Task: estimate the optB88-vdW result for substitutional arsenic on the tin site in orthorhombic AuSn (Cmcm, orthorhombic) (-1.5% (11-20) epitaxial strain, dopant fraction 1/16) (remark: doubtful: it includes the strain energy of another functional's geometry).
Answer: substitution energy 0.7 eV

Q: What does PBEsol give for monoclinic Cd4Se3Te (Cm, monoclinic)?
A: The volume is 30 Å³ per atom.

Q: What does r2SCAN give for substitutional gallium on the germanium site in rhombohedral GeSb2Se4 (R3m, rhombohedral) (1/4 substitution) (remark: doubtful: it includes the strain energy of another functional's geometry)?
A: The substitution energy is -0.3 eV.

Q: What does PBEsol give for the (0 1 0) surface plane of orthorhombic cobalt ditelluride (12.6 Å thick film)?
A: The work function is 4.8 eV.

Q: What does PBE give for the (0 1 0) surface plane of monoclinic Ti2N2O (Cc, monoclinic) (10.3 Å thick film)?
A: The mean distance to the nearest neighbour is 1.885 Å, the distance between the film's outermost nuclei is 9.557 Å and the shortest distance between two atoms is 1.829 Å.

Task: estimate the rVV10 result for CaFCl (P3m1).
Answer: mean electron effective mass 1.26 electron masses

Q: What does PBE give for a neutral aluminum-on-copper antisite in trigonal Cu2InAlO4 (P-3m1, trigonal) (32 atoms per supercell, pure elements as reference) (remark: doubtful: it includes the strain energy of another functional's geometry)?
A: The formation energy is -0.9 eV.

Task: estimate the rev-vdW-DF2 result for trigonal In2TeSe (P3m1, trigonal).
Answer: volume 33 Å³ per atom

Task: estimate the PET-MAD-S 1.6 (machine-learned potential) result for the (1 1 1) surface plane of cubic iron (Fm-3m, cubic) (9.8 Å thick film).
Answer: surface energy 2.9 J/m²
Experimentally, Fe (Im-3m) has a mean surface energy of 1.95 J/m² (in ultra high vacuum or helium).

Q: What does PBEsol give for a (100) film of HfZrSi2 (about 11 Å thick (on the ordered crystal's own axes), with Nb for the outermost Zr)?
A: The work function is 4.1 eV.

Q: What does PBEsol give for demicheleite-(I) (BiSI) (Pnma)?
A: The formation energy is -0.5 eV per atom.
In the lab, it shows a formation enthalpy of -116.3 kJ/mol (powder, 298 K, decomposition pressure measurements).

Q: What does r2SCAN+rVV10 give for the (11-20) surface of LaY3O6 (P3m1) (3.7 Å film)?
A: The surface energy is 1.4 J/m².

Q: What does r2SCAN give for the (11-20) surface plane of ilmenite-type cadmium metastannate (11.0 Å thick film)?
A: The mean distance to the nearest neighbour is 2.065 Å, the distance between the film's outermost nuclei is 10.08 Å and the shortest distance between two atoms is 1.986 Å.

Task: estimate the PET-OMat-S (machine-learned potential) result for Sb substituting for Mg in MgCd2ZnO4 (P3m1) (1 in 4).
Answer: substitution energy 3.7 eV

Q: What does BLYP give for the (1 0 0) surface plane of tetragonal tungsten trioxide (P4/ncc, tetragonal) (13.4 Å thick film)?
A: The computed smallest direct gap is 1.091 eV.
When bulk WO3 (P21/c) is measured, the smallest direct gap is 3.5 eV (direct optical gap, photoelectrochemical).

Q: What does PBE0 give for substitutional silver on the cadmium site (site 3 of 6) in trigonal Cd6S5Se (P3m1, trigonal) (doped with 16.7% silver)?
A: The computed widest gap near the Fermi level is 1.047 eV and the computed gap between filled and empty levels is 0.000 eV.

Q: What does PW91 give for substitutional bismuth on the zinc site (6-fold site) in hexagonal Zn2Sn3O8 (P6_3mc, hexagonal) (1/4 substitution)?
A: The computed widest gap near the Fermi level is 1.665 eV and the computed gap between filled and empty levels is 0.000 eV.

Task: estimate the rVV10 result for a two-dimensional structure of 2H-lead iodide (P-3m1, trigonal) (thickness of 2 layers).
Answer: ionization potential 6.3 eV

Q: What does r2SCAN+rVV10+SOC give for substitutional lead on the indium site (site 3 of 4) in monoclinic In4GaAs2Sb3 (Cm, monoclinic) (1/12 substitution) (remark: doubtful: it includes the strain energy of another functional's geometry)?
A: The substitution energy is 1.1 eV.

Q: What does rev-vdW-DF2 give for a two-dimensional structure of orthorhombic WVS4 (Pmmn, orthorhombic) (number of layers: 1)?
A: The formation energy is -0.9 eV per atom.

Q: What does PBE+D4 give for the (0 1 0) surface plane of orthorhombic SrGa2In2 (Imm2, orthorhombic) (9.8 Å thick film)?
A: The density of states within about 0.2 eV of the Fermi level is 0.424 states/eV per atom.

Q: What does PBE give for a neutral copper interstitial defect in alpha-gallium nitride (Ga-rich environment, 36 atoms per supercell) (remark: doubtful: it includes the strain energy of another functional's geometry)?
A: The formation energy is 6.3 eV.

Q: What does PBEsol give for the (0 0 1) surface plane of cubic Mo4GaSe8 (F-43m, cubic) (10.1 Å thick film)?
A: The density of states within about 0.2 eV of the Fermi level is 0.387 states/eV per atom, the spin polarisation near the Fermi level is -6.21 % and the largest spin moment on one atom is 0.117 μB.

Task: estimate the HSE06@PBE result for the (1 1 1) surface plane of antifluorite rubidium sulfide (Fm-3m, cubic) (4.5 Å thick film).
Answer: electron affinity 1.1 eV